Calculated properties

| Crystal | Symmetry | System | Functional | Remark | Result | observed |
|---|---|---|---|---|---|---|
| ZrGeO$_{4}$ | I4$_{1}$/a, no. 88 | Co substituting for Zr, 10% Co-doped | HSE06 | - | calculated widest gap near the Fermi level 3.122 eV; calculated gap between filled and empty levels 1.825 eV; net spin moment of the cell 5 μB; largest spin moment on one atom 3.365 μB | - |
| Ba2ThCu2Se5 | C2/m, no. 12 | - | HSE06 | - | calculated widest gap near the Fermi level 1.456 eV; calculated gap between filled and empty levels 1.456 eV | - |
| AlBN$_{2}$ | P$\bar{4}$m2, no. 115 | neutral N vacancy defect (next to 4 Al), 32-site supercell | DD-r2SCANH | doubtful | calculated widest gap near the Fermi level 2.141 eV | - |
| InIrMg$_{2}$O$_{6}$ | R3, no. 146 | Ni substituting for Ir, sublattice concentration 1/4 | HSE06 | not the ground state; doubtful | calculated widest gap near the Fermi level 0.474 eV | - |
| ZnSr$_{2}$O$_{3}$ | Immm, no. 71 | - | evGW0@r2SCAN | - | calculated widest gap near the Fermi level 2.533 eV; calculated gap between filled and empty levels 2.533 eV | - |
| stannite InZn$_{2}$CuS$_{4}$ | I$\bar{4}$2m, no. 121 | - | DD-RSH-CAM | - | calculated widest gap near the Fermi level 2.681 eV; calculated gap between filled and empty levels 2.681 eV | - |
| TaNaO$_{3}$ | Cmcm, no. 63 | neutral O vacancy defect (site 3 of 3), 40-site supercell | PBEsol | doubtful: the moment doesn't fit the electron count, so bands are partly filled on this k-mesh | calculated widest gap near the Fermi level 2.491 eV; calculated gap between filled and empty levels 0.000 eV | undoped TaNaO3 (orthorhombic, Pnma): band gap 4.1 eV (direct) |
| Zn$_{2}$CdS$_{2}$Te | P3m1, no. 156 | neutral Zn-on-Cd antisite defect, 24-site supercell | HSE06 | - | calculated widest gap near the Fermi level 1.178 eV; calculated gap between filled and empty levels 1.178 eV | - |
| Ag4HgGe2S7 | Cc | Au substituting for Ag (site 2 of 4), 1 in 8 | PBE0 | - | calculated widest gap near the Fermi level 2.488 eV; calculated gap between filled and empty levels 2.488 eV | - |
| MnBa$_{2}$O$_{3}$ | C2/c, no. 15 | - | r2SCAN+rVV10 | not the ground state | calculated widest gap near the Fermi level 1.143 eV; calculated gap between filled and empty levels 1.143 eV | - |
| ordered ZnS$_{0.125}$Se$_{0.875}$ | Cm, no. 8 | neutral S-on-Se antisite defect (site 5 of 5), 32-site supercell | HSE06 | - | calculated widest gap near the Fermi level 2.472 eV; calculated gap between filled and empty levels 2.472 eV | - |
| RuP$_{3}$ | P$\bar{1}$, no. 2 | Sn substituting for P (site 4 of 6), sublattice concentration 1/36 | HSE06 | - | calculated widest gap near the Fermi level 1.436 eV; calculated gap between filled and empty levels 0.000 eV | - |
| CaSnO3 | R-3 | - | optB88-vdW | - | calculated widest gap near the Fermi level 3.201 eV; calculated gap between filled and empty levels 3.201 eV | band gap 4.4 eV (powder, optical absorption) |
| Ta$_{2}$ZrMgO$_{8}$ | P2, no. 3 | - | HISS | - | calculated widest gap near the Fermi level 6.336 eV; calculated gap between filled and empty levels 6.336 eV | - |
| HfAu$_{3}$NaTe$_{4}$ | P$\bar{4}$3m, no. 215 | neutral Te vacancy defect, 36-site supercell | HSE06 | - | calculated widest gap near the Fermi level 1.048 eV; calculated gap between filled and empty levels 1.048 eV | - |
| Zn$_{3}$Cd$_{4}$S$_{4}$Se$_{3}$ | R3m, no. 160 | neutral Zn vacancy defect (next to 4 S), 42-site supercell | LDA | - | calculated widest gap near the Fermi level 0.925 eV; calculated gap between filled and empty levels 0.000 eV | - |
| TiCdO$_{3}$ | Pmc2$_{1}$, no. 26 | Zn substituting for Cd (site 1 of 2), sublattice concentration 1/8 | PBEsol | - | calculated widest gap near the Fermi level 2.366 eV; calculated gap between filled and empty levels 2.366 eV | undoped TiCdO3 (Pnma): band gap 2.8 eV (powder, diffuse reflectance) |
| r-BN | R3m, no. 160 | - | r2SCANh | - | calculated widest gap near the Fermi level 5.375 eV; calculated gap between filled and empty levels 5.375 eV | optical gap 5.95 eV (3-layer polytype, 8 K, micro-photoluminescence) |
| CrAgSrSe$_{3}$ | P2$_{1}$/m, no. 11 | - | HSE06 | - | calculated widest gap near the Fermi level 0.897 eV; calculated gap between filled and empty levels 0.897 eV; largest spin moment on one atom 3.209 μB | - |
| MnTeMoO$_{6}$ | - | two-dimensional (2D) nanosheet | HSE06 | - | calculated widest gap near the Fermi level 2.664 eV; calculated gap between filled and empty levels 2.664 eV; largest spin moment on one atom 4.370 μB | - |
| K2NiF4-type ZrBa$_{2}$O$_{4}$ | - | Sr substituting for Zr, sublattice concentration 1/5 | HSE06 | - | calculated widest gap near the Fermi level 3.700 eV; calculated gap between filled and empty levels 0.046 eV; net spin moment of the cell 2 μB; largest spin moment on one atom 0.405 μB | - |
| HgGa4Sb4Te | R3m | Sn substituting for Sb (site 3 of 4), 1 in 16 | HSE06 | - | calculated widest gap near the Fermi level 0.384 eV; calculated gap between filled and empty levels 0.000 eV | - |
| Cd3HgS4 | P-4m2 | - | r²SCAN | - | calculated widest gap near the Fermi level 1.029 eV; calculated gap between filled and empty levels 1.029 eV | - |
| Ga$_{5}$NbSe$_{9}$ | P1, no. 1 | middle pair | PBEsol0 | - | calculated widest gap near the Fermi level 1.922 eV; calculated gap between filled and empty levels 1.922 eV; net spin moment of the cell 4 μB; largest spin moment on one atom 1.278 μB | - |
| Zn$_{2}$HgMgSe$_{4}$ | I$\bar{4}$2m, no. 121 | Ag substituting for Zn, sublattice concentration 1/8 | HSE06 | - | calculated widest gap near the Fermi level 1.658 eV; calculated gap between filled and empty levels 0.000 eV | - |
| KTaO3 | Pm-3m | Cr substituting for Ta, 12.5% Cr | HSE06 | - | calculated widest gap near the Fermi level 1.909 eV; calculated gap between filled and empty levels 1.909 eV; net spin moment of the cell 1 μB; largest spin moment on one atom 1.054 μB | KTaO3 (Pm-3m): band gap 3.6 eV (n-type) |
| ordered GaP$_{0.8}$Sb$_{0.2}$ | I$\bar{4}$, no. 82 | neutral Ga vacancy defect (next to 3 P and 1 Sb), 30-site supercell | HSE06 | - | calculated widest gap near the Fermi level 1.254 eV; calculated gap between filled and empty levels 0.000 eV | - |
| cubic ScF$_{3}$ | - | - | LDA | - | calculated widest gap near the Fermi level 6.097 eV; calculated gap between filled and empty levels 6.097 eV | - |
| NiScLiSi | F$\bar{4}$3m, no. 216 | neutral Ni vacancy defect, 32-site supercell | HSE06 | - | calculated widest gap near the Fermi level 0.496 eV; calculated gap between filled and empty levels 0.496 eV | - |
| HfGe$_{3}$Si$_{2}$N$_{8}$ | C2/m, no. 12 | - | PBEsol | - | calculated widest gap near the Fermi level 0.921 eV; calculated gap between filled and empty levels 0.921 eV | - |
| Cs2Ca2PAs | P4mm | neutral Cs vacancy (next to 2 As, 4 Ca, 4 Cs and 4 P), 48-atom cell | PBE0 | - | calculated widest gap near the Fermi level 2.236 eV; net spin moment of the cell 1 μB; largest spin moment on one atom 0.127 μB | - |
| LaNa$_{2}$SbTe$_{4}$ | P2/m, no. 10 | I substituting for Te (next to 1 La, 3 Na and 2 Sb), sublattice concentration 1/16 | HSE06 | - | calculated widest gap near the Fermi level 1.102 eV; calculated gap between filled and empty levels 0.000 eV | - |